## filled beta-Mn-type Mo3Pd2N
DFT-PBEsol results
atomic volume: 13 Å^3/atom
expt.: volume 13.20 Å³/atom (diffraction)

## (10-10) Y3NiIn3Sn2 surface in P-62m, no. 189, 19.5 Å thick film
vdW-DF2 results
density of states within about 0.2 eV of the Fermi energy: 0.524 states/eV per atom

## (0001) V3Ru2Fe2 surface in R-3m, no. 166, 11.8 Å thick film
r2SCAN+rVV10 results
remark: doubtful
E_surf: 3.0 J/m2

## Mn2FeInN in P4/mmm, no. 123, neutral Fe(In), 30 atoms per supercell, pure elements as reference
r2SCAN+rVV10 results
remark: doubtful: it includes the strain energy of another functional's geometry
energy of formation: -0.3 eV

## (001) Ba2ScO4 surface in I4/mmm, no. 139, 13.2 Å thick film
r2SCAN+rVV10 results
WF: 4.4 eV

## Y2CS in P63/mmc, no. 194
SevenNet-0 (machine-learned potential) results
bulk modulus: 104 GPa

## Zr4NbN4 in I4/m, no. 87, neutral Zr(i), 36 atoms per supercell, pure elements as reference
TM results
remark: doubtful: it includes the strain energy of another functional's geometry
energy of formation: 8.3 eV

## (100) PdAu2Sn6 surface in C2/m, no. 12, 5.0 Å thick film
DFT-PBEsol results
E_surf: 0.7 J/m2